Simulation summary

hexagonal tricalcium silicate (Ca3SiO5) [P6_3mc], electron transport | r2SCAN + spin-orbit coupling | Seebeck coefficient at 600 K and a carrier concentration of 1e+18 cm⁻³ -494 μV K⁻¹ | Seebeck coefficient at 600 K and a carrier concentration of 1e+19 cm⁻³ -298 μV K⁻¹ | Seebeck coefficient at 600 K and a carrier concentration of 1e+20 cm⁻³ -126 μV K⁻¹
2H-indium arsenide, p-type carriers | HSE06 + spin-orbit coupling | Seebeck coefficient at 900 K and a carrier concentration of 1e+18 cm⁻³ -110 μV K⁻¹ | Seebeck coefficient at 900 K and a carrier concentration of 1e+19 cm⁻³ 342 μV K⁻¹ | Seebeck coefficient at 900 K and a carrier concentration of 1e+20 cm⁻³ 219 μV K⁻¹ | Seebeck coefficient at 900 K and a carrier concentration of 1e+21 cm⁻³ 97 μV K⁻¹
monoclinic Ag6V2O5(AsO4)2 [C2/c] | r²SCAN | maximum phonon frequency 907 cm⁻¹ | highest LO phonon frequency at Γ 905 cm⁻¹ | average phonon frequency 320 cm⁻¹ | Debye temp. (from avg. phonon frequency) 613 K | width of the widest forbidden frequency range between phonon bands 84 cm⁻¹ | ZPE 59.5 meV per atom
orthorhombic BaVO3Cl [Pnma], electron transport | r2SCAN + spin-orbit coupling | Seebeck coefficient at 600 K and a carrier concentration of 1e+18 cm⁻³ -727 μV K⁻¹ | Seebeck coefficient at 600 K and a carrier concentration of 1e+19 cm⁻³ -528 μV K⁻¹ | Seebeck coefficient at 600 K and a carrier concentration of 1e+20 cm⁻³ -331 μV K⁻¹ | Seebeck coefficient at 600 K and a carrier concentration of 1e+21 cm⁻³ -137 μV K⁻¹
monoclinic bismuth dioxide (BiO2) [C2/c] | r²SCAN | F_vib including zero-point energy at 50 K 55 meV per atom | F_vib including zero-point energy at 100 K 53 meV per atom | F_vib including zero-point energy at 200 K 39 meV per atom | F_vib including zero-point energy at 298 K 18 meV per atom | F_vib including zero-point energy at 600 K -86 meV per atom | F_vib including zero-point energy at 1000 K -280 meV per atom
orthorhombic strontium bromide (SrBr2) [Pnma] | r2SCAN+rVV10 | mean atomic volume 34.1 Å3/atom [lab value: volume 37.65 Å³/atom (diffraction)]
tetragonal BeGaAlSe4 [I-4] | r²SCAN | rms atomic displacement of beryllium per Cartesian direction at 0 K 0.070 Å | rms atomic displacement of gallium per Cartesian direction at 0 K 0.043 Å | rms atomic displacement of aluminum per Cartesian direction at 0 K 0.051 Å | rms atomic displacement of selenium per Cartesian direction at 0 K 0.042 Å
tetragonal Mo5As4 [I4/m] | r²SCAN (remark: without LO-TO splitting) | ω_max(Γ) 323 cm⁻¹
TiAs2O7 [C2/c] | r²SCAN (remark: without LO-TO splitting) | ω_max(Γ) 1009 cm⁻¹
monoclinic PtGeSe4 [C2/m] | r2SCAN+rVV10 | u_rms(Se) along a at 298 K 0.093 Å | b-axis RMS displacement of Se at 298 K 0.082 Å | rms thermal displacement of Se atoms parallel to c at 298 K 0.082 Å
B2 RhAl [Pm-3m] | r2SCAN + spin-orbit coupling (remark: The undoped crystal's own electrons and holes change the coefficient by 10 μV/K or more up to 10²¹ per cm³ at 300 K, up to 10²¹ at 600 K and up to 10²¹ at 900 K, and the second set's often at heavier doping and lower temperature too. Those values, of which some even have their sign reversed, hang on the overlap, and on giving electrons and holes the same relaxation time. HSE06 gives these bands no gap) | intrinsic charge-carrier density (ni, 300 K) 4.2e+21 cm^-3 | intrinsic charge-carrier density (ni, 600 K) 4.2e+21 cm^-3 | intrinsic charge-carrier density (ni, 900 K) 4.3e+21 cm^-3
W2SeS3 [P-6m2] | r2SCAN and r2SCAN+rVV10 | high-frequency dielectric constant 11.0 | ε_ionic 0.05 | optical index n 3.32 | birefringence Δn 1.314 | sub-gap reflectivity R 0.288 | electronic polarisability 20.6 Å³ per formula unit
rhombohedral SrZn(SeO4)2 [R-3], T = 300 K | r²SCAN | phonon frequency below which 50% of the heat is carried for a grain size of 100 nm 60 cm⁻¹ | phonon frequency below which 90% of the heat is carried for a grain size of 100 nm 240 cm⁻¹
LaP2 [Cc], electrons | HSE06 + spin-orbit coupling | Seebeck coefficient at 300 K and a carrier concentration of 1e+18 cm⁻³ -422 μV K⁻¹ | Seebeck coefficient at 300 K and a carrier concentration of 1e+19 cm⁻³ -229 μV K⁻¹ | Seebeck coefficient at 300 K and a carrier concentration of 1e+20 cm⁻³ -77 μV K⁻¹ | Seebeck coefficient at 300 K and a carrier concentration of 1e+21 cm⁻³ -31 μV K⁻¹
Mg14NiCoO16 [Pmmm] | r2SCAN+U | u_rms(Co) along a at 298 K 0.059 Å | b-axis RMS displacement of Co at 298 K 0.059 Å | rms thermal displacement of Co atoms parallel to c at 298 K 0.060 Å | u_rms(O) along a at 298 K 0.063 Å | b-axis RMS displacement of O at 298 K 0.063 Å | rms thermal displacement of O atoms parallel to c at 298 K 0.063 Å
orthorhombic MgHg2S3 [Cmc2_1] | r2SCAN+rVV10 and r2SCAN | stiffness coefficient c11 81.6 GPa | stiffness coefficient c12 52.4 GPa | stiffness coefficient c13 45.6 GPa | stiffness coefficient c22 82.1 GPa | stiffness coefficient c23 46.9 GPa | stiffness coefficient c33 96.0 GPa